* rhombohedral Co4P4Se3S [R3]: PET-OMat-S+D3(BJ) (machine-learned potential) average volume per atom 14 Å³/atom
* monoclinic AgBTe2 [C2/m]: GGA-PBEsol average volume per atom 24 Å³/atom
* BaCaCdAs2 [Cmc21]: M11 calculated min. direct gap 5.570 eV
* tetragonal TlAgCs2Cl4F2 [I4/mmm]: r2SCAN+SOC average volume per atom 26 Å³/atom
* tetragonal InBN2 [P-4m2], uniaxial strain ∥ [001]: -1.5%: DD-RSH-CAM calculated min. direct gap 2.130 eV
* rhombohedral yttrium titanium nitride YTiN2 [R-3m]: HSE06 hybrid DFT Debye temperature from elastic constants 765.2 K
* monoclinic NbTaO2Br4I2 [Cm], uniaxial strain ∥ [001]: -0.8%: SevenNet-0+D3(BJ) (machine-learned potential) (remark: without LO-TO splitting) top zone-centre optical mode 334 1/cm
* ZrAuCu4 [F-43m], +0.8% biaxial strain in the (111) plane: HSE06 hybrid DFT calculated VBM–CBM gap 0.0 eV
* tetragonal indium aluminum phosphide InAl2P3 [I-4m2], at 4 GPa: GGA-PBEsol average volume per atom 21 Å³/atom
* zinc metagermanate ilmenite: r2SCAN meta-GGA lowest ω_opt(Γ) (< 0 if imaginary) 132.4 1/cm, ⟨ε∞⟩ 4.009, isotropically averaged refractive index n(λ → ∞) 2.002
* monoclinic strontium hafnium vanadium oxide SrHfV2O8 [C2/m], uniaxial strain ∥ [001]: -1.5%: vdW-DF2 strain energy per atom 1.026 meV/atom, uniaxial tensile stress (negative in compression) -1.211 GPa
* trigonal potassium silver tin fluoride KAgSnF6 [P312]: GGA-PBEsol lowest ω_opt(Γ) (< 0 if imaginary) 28.56 1/cm, ⟨ε∞⟩ 2.123, isotropically averaged refractive index n(λ → ∞) 1.457
* hexagonal potassium vanadium iodide KVI3 [P6_3/mmc]: PBEsol+SOC (remark: not the ground state) calculated VBM–CBM gap 0.4 eV
* monoclinic cesium sodium indium oxide CsNaIn2O2 [Cm]: GGA-PBEsol lowest ω_opt(Γ) (< 0 if imaginary) 56.51 1/cm, ⟨ε∞⟩ 6.203, isotropically averaged refractive index n(λ → ∞) 2.491
* monoclinic V3S3SeTe2 [Cm]: TASK net magnetic moment μ 0.3 μB/atom
* tetragonal AgZr2Au3 intermetallic [P4/mmm]: GGA-PBEsol (remark: doubtful: the cell is unstable against strain in DFT) elastic stiffness constant C11 124.6 GPa, elastic stiffness constant C12 145.8 GPa, elastic stiffness constant C13 154.0 GPa, elastic stiffness constant C33 143.3 GPa, elastic stiffness constant C44 63.31 GPa
* Ti2Pd2LiAg [Amm2]: r2SCAN meta-GGA lowest ω_opt(Γ) (< 0 if imaginary) -28.65 1/cm
* hexagonal Ti3IrPdIn3 intermetallic [P-6]: r2SCAN+SOC average volume per atom 18 Å³/atom
* rhombohedral potassium sodium bismuth bromide KNa2BiBr6 [R3]: TASK (remark: doubtful) conduction-band effective mass 4.92 m₀
* tetragonal CaTi2Ir2 intermetallic [I4/mmm]: SevenNet-l3i5 (machine-learned potential) (remark: without LO-TO splitting) top zone-centre optical mode 256 1/cm
* antifluorite dipotassium telluride, uniaxial strain ∥ [001]: +3%: GGA-PBEsol average volume per atom 45 Å³/atom [experimental value: unstrained K2Te (Fm-3m): volume = 45.15 Å³/atom (diffraction)]
* orthorhombic calcium lead hafnium oxide CaPbHf2O6 [Imm2], +2% biaxial strain parallel to (100): HSE06 hybrid DFT calculated min. direct gap 4.539 eV
* Ba4TeSeH4 [Cmmm]: GGA-PBEsol conduction-band effective mass 0.44 m₀
* InTe [Fm-3m], +1.2% biaxial strain in the (111) plane: r2SCAN meta-GGA (remark: without LO-TO splitting) top zone-centre optical mode 80 1/cm
* tetragonal MnIn intermetallic [P4/mmm]: r2SCAN meta-GGA (remark: doubtful) average volume per atom 19 Å³/atom
* tetragonal calcium silver fluoride CaAgF4 [I4/mcm]: optB88-vdW calculated VBM–CBM gap 0.0 eV
* trigonal magnesium lead tin selenide MgPb3Sn2Se6 [P3m1], shear strain of +1.8% between the [11-20] and [1-100] directions: r2SCAN meta-GGA strain energy per atom 0.738 meV/atom, shear stress 0.482 GPa
* tetragonal TiRhCo2 intermetallic [I4/mmm], at 4.5 GPa: r2SCAN-L D(E) averaged from about 0.2 eV below to about 0.2 eV above EF 1.173 states/eV per atom, average electron speed at the Fermi level 2.249 10⁵ m/s
* trigonal AlSbSiS [P3m1]: r2SCAN+D3(BJ) average volume per atom 25 Å³/atom
* rhombohedral lead zinc selenide Pb3Zn2Se5 [R3m], +2% biaxial strain parallel to (0001): rVV10 strain energy per atom 4.773 meV/atom, average in-plane stress (tensile positive) 1.309 GPa
* Sc2ZrGaC [P4/mmm]: HSE03 D(E) averaged from about 0.4 eV below to about 0.4 eV above EF 0.338 states/eV per atom
* rhombohedral Ca2Rh3Cd intermetallic [R-3m]: HSE06 hybrid DFT average volume per atom 19 Å³/atom